DFT results

When tetragonal Fe2B [I4/mcm] is calculated with PBE, the maximum atomic magnetic moment μ_max is 1.87 μB, the spontaneous magnetization is 1.58 T, the abs(P(E_F)) is 22 % and the E(lowest non-FM order) − E(FM) is 101 meV per magnetic atom. In experiments on it, the ordered moment is 1.9 μB (tetragonal CuAl2-type, for Fe) and the saturation magnetisation is 1.51 T (293 K).